Computed values

Calculations on hexagonal diamond silicon (+2% biaxial strain in the (11-20) plane) with SCAN yield a mean atomic volume of 21 Å^3/atom. Experimentally, unstrained Si (Fd-3m) has a volume of 20.02 Å³/atom (diffraction).
Calculations on GaLaSiY [No. 216] with DFT-LDA yield a mean atomic volume of 23 Å^3/atom.
Calculations on ordered Sn0.125Si0.875 [No. 160] with GFN1-xTB (tight binding) yield a mean atomic volume of 23 Å^3/atom.
Calculations on InS [R3m] (-3.6% biaxial strain in the (0001) plane) with BEEF-vdW yield a mean atomic volume of 28 Å^3/atom. In the lab, unstrained InS (Pnnm) shows a volume of 23.29 Å³/atom (diffraction).
With DFT (PBEsol), we obtain for Ni2SbSn [No. 166] a mean atomic volume of 17 Å^3/atom.
With r²SCAN+SOC, we obtain for Ag4Au2NbS4Se4Ta [No. 25] a mean atomic volume of 28 Å^3/atom.
Calculations on Ga2Ge3La4Sn3 [No. 5] with PET-OMAD-S (machine-learned potential) yield a mean atomic volume of 26 Å^3/atom.
Calculations on zincblende cadmium sulphide [No. 216] with DFT (PBEsol) yield a mean atomic volume of 25 Å^3/atom. When it is measured, the volume is 24.81 Å³/atom (diffraction).
With optB88-vdW, we obtain for Au3F2S [No. 71] a mean atomic volume of 17 Å^3/atom.
Calculations on In2Mg3Ti3 [No. 38] with HSE06 hybrid DFT yield a mean atomic volume of 20 Å^3/atom.
With DFT-LDA, we obtain for CdO (cadmium oxide) [No. 160] (+2% uniaxial strain along [0001]) a mean atomic volume of 16 Å^3/atom. As measured, unstrained CdO (Fm-3m) has a volume of 12.95 Å³/atom (diffraction).
With DFT (PBEsol), we obtain for Sr2NCl (strontium nitride chloride) [No. 166] a mean atomic volume of 22 Å^3/atom. In the lab, Sr2NCl (R-3m) shows a volume of 22.81 Å³/atom (diffraction).